Calculated properties

HgCN2 (P21/c), -1% biaxial strain in the (001) plane / rev-vdW-DF2 / volume 15 Å³ per atom; vs experimental value: unstrained HgCN2 (P21/c): volume = 15.25 Å³/atom (diffraction)
Au2Pb (Fd-3m), -1.5% (001) biaxial strain, out-of-plane dimension fixed / PET-OMat-S (machine-learned potential) (remark: without LO-TO splitting) / top zone-centre optical mode 183 1/cm
BaLiBi (P63/mmc), +5.4% shear deformation between [0001] and [1-100] / sX-LDA / calculated minimum direct band gap 0.710 eV
TaNbN (Cm), +1.5% biaxial strain in the (001) plane / PET-OMAD-S (machine-learned potential) / volume 13 Å³ per atom
CoAg4Cu3 (P3m1) / EAM (force field) / isotropic shear modulus μ (Hill approximation) 35.55 GPa / E_VRH 97.01 GPa / second-order elastic constant C11 172.2 GPa / second-order elastic constant C12 106.2 GPa / second-order elastic constant C13 82.41 GPa / second-order elastic constant C33 187.1 GPa
Sr3Cd2SnGe (C2/m) / PBEsol (remark: doubtful: it relaxed to a cell whose proportions differ from the given one's by over 8%) / volume 31 Å³ per atom
SrIn (R-3m), R-3m before relaxation / HSE06 / second-order elastic constant C13 15.23 GPa / second-order elastic constant C33 21.66 GPa / second-order elastic constant C44 25.28 GPa / isotropic Poisson ratio (VRH) 0.219 / aggregate compressional wave velocity VP 3.056 km/s / S-wave velocity of the polycrystalline material 1.833 km/s
MgCd4Zn2Te7 (Imm2) / vdW-DF2 (remark: doubtful: it includes the strain energy of another functional's geometry) / ΔHf -0.5 eV per atom
TiBi2FeO6 (R-3), (0001) in-plane biaxial strain of +3% / LAK / largest on-site spin moment 3.702 μB
C14H8Se2 (P21/c) / r2SCAN+D3(BJ) / mh* (harmonic average over directions) 3.369 m₀ / isotropic shear modulus μ (Hill approximation) 4.87 GPa / E_VRH 12.72 GPa / isotropic Poisson ratio (VRH) 0.305
Nb2GaC (niobium gallium carbide) (R3m) / PBEsol / density of states N(E) averaged over approximately EF ± 0.2 eV 0.387 states/eV per atom / average electron speed at the Fermi level 4.826 10⁵ m/s / isotropic shear modulus μ (Hill approximation) 119.9 GPa / E_VRH 297.9 GPa / second-order elastic constant C11 347.2 GPa / second-order elastic constant C12 96.07 GPa
PtPdCo3 (Imm2) / MACE-MPA-0 (machine-learned potential) / lowest zone-center optical phonon frequency (negative if imaginary) 94.21 1/cm
Ti3ZrBi2P2 (P3m1), lattice parameters set to Hf3ZrBi2P2 values / PET-OMat-S (machine-learned potential) / K0 64 GPa
Ti4InN2S (P-6m2), +2.4% biaxial strain in the (11-20) plane / HSEsol / density of states N(E) averaged over approximately EF ± 0.2 eV 0.391 states/eV per atom / E(ε) − E(0) 17.66 meV per atom / mean in-plane stress (negative in compression) 8.662 GPa
Rb2MnH4 (I4/mmm) / r2SCAN (remark: not the ground state; doubtful: it relaxed to a cell whose proportions differ from the given one's by over 8%) / largest on-site spin moment 4.443 μB
C4H4O2 (P21), +3% (001) biaxial strain, out-of-plane dimension fixed / HSE06+D3 / calculated minimum direct band gap 5.133 eV / E(ε) − E(0) 0.490 meV per atom / mean in-plane stress (negative in compression) 0.594 GPa
Zr2NiBiP (P63/mmc) / MACE-MPA-0 (machine-learned potential) / isotropic shear modulus μ (Hill approximation) 44.10 GPa / E_VRH 116.6 GPa / second-order elastic constant C11 190.2 GPa / second-order elastic constant C12 87.61 GPa / second-order elastic constant C13 84.53 GPa / second-order elastic constant C33 119.3 GPa
AlN (Fm-3m), -2% uniaxial strain along [110] / SCAN+rVV10 / mh* (harmonic average over directions) 0.575 m₀ / E(ε) − E(0) 6.644 meV per atom / uniaxial stress (tension positive) -12.93 GPa
RhNi2Pt2 (C2/m) / LDA (remark: doubtful: the smearing may have much effect on the result) / density of states N(E) averaged over approximately EF ± 0.2 eV 1.972 states/eV per atom / electron spin polarization in an energy window around EF -4.07 % / largest on-site spin moment 0.257 μB
PuO (R-3m), uniaxial strain ε = +2.4% along [1-100] / r2SCAN / largest on-site spin moment 4.993 μB
ZrV2Se4Te2 (P3m1), spin-unpolarized / mBEEF (remark: doubtful: it includes the strain energy of another functional's geometry) / energy difference E − EFM (reference initialized as FM) 383.2 meV per V atom
ZrSnS2Se2, freestanding sheet, isotropic in-plane strain of -1% / r2SCAN+rVV10 (remark: doubtful) / electron affinity χ 6.3 eV
Zr2PdAg3Al2 (P3m1) / LDA / density of states N(E) averaged over approximately EF ± 0.2 eV 0.513 states/eV per atom
InGaAlS3 (Cm) / PET-OMat-S+D3(BJ) (machine-learned potential) / isotropic shear modulus μ (Hill approximation) 15.57 GPa / E_VRH 39.41 GPa / isotropic Poisson ratio (VRH) 0.265